Computed values

As measured, SrLaCuS3 (alloy, Pnma) has a band gap of 1.86 eV (diffuse reflectance). At the HSE06 hybrid DFT level, SrLaCuS3 (Pnma) shows a theoretical band gap of 1.97 eV. At the r2SCAN+rVV10 level, Au3InBi2 (Cmcm) shows a density of 12.85 g/cm³, an energy above competing phases of 3 meV/atom, a cohesive energy of 3.29 eV/atom and a states at Fermi level of 0.33 per eV per atom. At the r2SCAN meta-GGA level, Rh2Pd3 (R-3m) shows a bulk modulus of 212 GPa. At the r2SCAN meta-GGA level, TiWN2 (Pnma) shows a formation energy of -1.02 eV per atom.